Simulation summary

| formula | space group | expt. | method | result |
|---|---|---|---|---|
| monoclinic Co3Pd4Ni3 | Cm, #8 | - | DFT (PBEsol) | distance from nickel to the closest atom in its first coordination shell 2.385 Å; longest Ni–neighbour distance in the first coordination sphere 2.695 Å |
| CdZnSSe | Pmm2 | Cd0.5Zn0.5S0.5Se0.5 (wurtzite, P63mc): band gap 2.43 eV (film, 300 K, optical transmission) | HSE06 hybrid DFT | computed bandgap energy 2.10 eV |